[DFT-PBEsol] trigonal GaInAsSb (P3m1), +1.5% (11-20) biaxial strain: softest optical mode frequency at q = 0 (negative if unstable) = 26.15 cm⁻¹
[DFT-PBEsol] LuFe2Si2 (I4/mmm): mass per unit volume = 8.129 g/cm3, mean nearest-neighbor separation = 2.385 Å, unit cell dimension a = 3.866 Å, c lattice constant = 9.369 Å, average nearest-neighbor distance at the 18-coordinate Lu site = 3.066 Å; vs lab value: a = 3.875, c = 9.869 Å (powder X-ray diffraction)
[r2SCAN+D3(BJ)-ATM] monoclinic AlScIn2N4 (C2/m): mean atomic volume = 11.2 Å³ per atom
[mBEEF] cubic MgScIrNi (F-43m): formation energy = -0.58 eV atom⁻¹
[HISS] orthorhombic Ti3C (Immm): computed bandgap energy = 0.00 eV
[DFT-PBEsol] orthorhombic CdZn3SeTeS2 (Amm2): formation energy = -0.61 eV atom⁻¹
[r2SCAN+SOC] tetragonal V3Ta2TiC6 (P4mm): formation energy = -0.69 eV atom⁻¹
[revTPSS] zinc-blende gallium antimonide, +4.5% [110]/[001] shear strain: ΔE vs. the undeformed cell = 6.912 meV atom⁻¹, shear stress τ = 1.685 GPa
[DFT-PBEsol] rock-salt calcium oxide (Fm-3m), -2% (111) biaxial strain: mean atomic volume = 13.2 Å³ per atom; vs lab value: unstrained CaO (Fm-3m): volume 13.91 Å³/atom (diffraction)
[PET-OMAD-S (machine-learned potential)] tetragonal CuAuIn4 (P4/mmm): bulk modulus = 66 GPa
[LAK] orthorhombic ordered PbGe0.5Si0.5 (I212121): density of states N(E) averaged over approximately EF ± 0.4 eV = 0.152 states/eV per atom
[DFT-r2SCAN] FeCoNi2 (P4/mmm), +2% biaxial strain in the (001) plane, other dimensions held: mean nearest-neighbor separation = 2.511 Å, smallest first-neighbour distance of iron = 2.511 Å, largest Fe–ligand distance in the first coordination shell = 2.522 Å
[DFT-PBEsol] HfGe2 (Fddd): electron-phonon coupling constant λ = 0.392, electronic MFP λe (T = 300 K) = 10.15 nm
[DFT-r2SCAN] NbZr2 (P6/mmm), on the lattice of HfZr2: mean nearest-neighbor separation = 2.970 Å, average nearest-neighbor distance at the 14-coordinate Nb site = 3.264 Å
[DFT-r2SCAN] trigonal Sr2MgSe3 (P-3m1): softest optical mode frequency at q = 0 (negative if unstable) = 76.09 cm⁻¹, mean phonon thermal conductivity κph at a temperature of 300 K = 2.715 W/(m K), lattice thermal conductivity perpendicular to the c axis at 300 K = 2.330 W/(m K), c-axis lattice thermal conductivity at 300 K = 3.486 W/(m K), directionally averaged lattice thermal conductivity at 300 K without isotope scattering = 2.757 W/(m K)
[DFT-r2SCAN] cubic Y6Al2N (Fm-3m) (remark: doubtful: two programs disagree under PBEsol): resistivity ρ at 300 K = 89.9 micro-ohm cm
[r2SCAN+rVV10] tetragonal MnBeZn2O4 (I-42m), -2.4% axial strain along [110] at fixed cross-section: computed bandgap energy = 0.66 eV
[PET-MAD-S 1.6 (machine-learned potential)] trigonal BaLaIr (P3m1): mean atomic volume = 38.3 Å³ per atom
[SevenNet-0 (machine-learned potential)] orthorhombic AlInGa2O4F4 (Amm2): mean atomic volume = 12.5 Å³ per atom
[r2SCAN+D3(BJ)] Ta2Se (P4/nmm), +3% biaxial strain in the (001) plane, other dimensions held: mean nearest-neighbor separation = 2.738 Å, smallest first-neighbour distance of selenium = 2.717 Å, largest Se–ligand distance in the first coordination shell = 2.781 Å
[PET-OMat-S (machine-learned potential)] CaIn2S4 (Cccm): softest optical mode frequency at q = 0 (negative if unstable) = 40.84 cm⁻¹, mean phonon thermal conductivity κph at a temperature of 300 K = 1.127 W/(m K), directionally averaged lattice thermal conductivity at 300 K without isotope scattering = 1.131 W/(m K)
[DFT-r2SCAN] rhombohedral LaPdAl4Ge2 (R-3m): softest optical mode frequency at q = 0 (negative if unstable) = 69.09 cm⁻¹
[optB86b-vdW] tetragonal NbIn3 (I4/mmm): mean atomic volume = 20.8 Å³ per atom
[SevenNet-l3i5 (machine-learned potential)] IrRuO4 (Cmmm), 1 + 1 superlattice: bulk modulus = 255 GPa